[r2SCAN] BaGdMnAsTe2 (space group No. 63): maximum local moment m_max = 7.01 Bohr magnetons, magnetization = 0.00 T, ferromagnetic stabilization energy relative to the lowest competing magnetic order = -43 meV per magnetic atom
[r2SCAN] Ca2Mn3O8 (space group C2/m): compression modulus = 147 GPa [measured: bulk modulus = 130 GPa (monoclinic layered, 120 K, high-pressure neutron powder diffraction)]
[r2SCAN+U+rVV10] VMoCl4 (space group P2/c): formation enthalpy = -1.3 eV per atom
[r2SCAN] Mg2OsH6 (space group Fm-3m): decomposition energy per H2 released = 1.09 eV per molecule, first-step weight loss due to H2 release = 0.82 %
[PBE] Rb2Mn3S4 (space group No. 72): average volume per atom = 27 Å3/atom
[r2SCAN] La2BiO3Br3 (space group P21/m): average volume per atom = 22 Å3/atom
[PBEsol] Co3NiH (space group No. 221): magnetic moment = 1.0 μB per atom
[r2SCAN+rVV10] Cs2La3YCl14 (space group No. 63): magnetic moment = 0.0 μB per atom
[PBE] K3NbO4 (space group I-43m): average volume per atom = 20 Å3/atom
[PBE] NaUN2 (space group No. 141): calculated smallest direct gap = 0.24 eV
[r2SCAN] NaSbTe2 (space group No. 43): volumetric mass density = 5.05 g/cm3, energy above the convex hull of competing phases = -29 meV/atom, cohesive energy = 2.58 eV per atom [measured: NaSbTe2 (cubic, Fm-3m): density = 5.24 g/cm³ (calculated from lattice parameters; quenched, metastable)]
[rev-vdW-DF2] AsNS2F6 (space group No. 12): volumetric mass density = 2.78 g/cm3, energy above the convex hull of competing phases = 60 meV/atom [measured: density = 2.66 g/cm³ (monoclinic, single crystal, 293 K, X-ray density, X-ray diffraction)]
[PBE] Na2ZnGeO4 (space group No. 7): volumetric mass density = 3.72 g/cm3, energy above the convex hull of competing phases = -21 meV/atom, cohesive energy = 4.15 eV per atom
[r2SCAN+rVV10] Th3PaSb5 (space group No. 193): magnetic moment = 0.1 μB per atom
[r2SCAN+rVV10] Mg2ScAlTe5 (space group No. 156): volumetric mass density = 4.84 g/cm3, cohesive energy = 3.66 eV per atom
[DD-r2SCANH with spin-orbit coupling] CsP3O8 (space group No. 1): calculated band gap = 10.0 eV
[PBE] SrRh6As4 (space group No. 187): volumetric mass density = 9.38 g/cm3, cohesive energy = 4.96 eV per atom, electronic DOS g(EF) = 0.51 per eV per atom
[r2SCAN] RbPH2 (space group No. 11): magnetic moment = 0.0 μB per atom
[r2SCAN+rVV10] Ta5C2PS2 (space group No. 156): single-layer E_vac − E_VBM (E_vac − EF for a metal) = 5.73 eV, vacuum-level shift from one side of a freestanding layer to the other = 0.57 eV, calculated band gap increase from bulk to freestanding monolayer = 0.00 eV, net sheet magnetisation of a free-standing layer = 0 μB per nm², layer exfoliation energy = 27.0 meV/Å^2
[PBE] La2CdO2Se2 (space group P42/nmc): average volume per atom = 23 Å3/atom
[r2SCAN] Na2GeOsO6 (space group P21/c): formation enthalpy = -1.5 eV per atom
[HSE06] ScSbO4 (space group No. 82): calculated band gap = 5.5 eV
[r2SCAN+rVV10] fluorite europium(II) fluoride: average volume per atom = 16 Å3/atom [measured: volume = 16.23 Å³/atom (diffraction)]
[r2SCAN+rVV10] Y2SnSe5 (space group No. 11): average volume per atom = 25 Å3/atom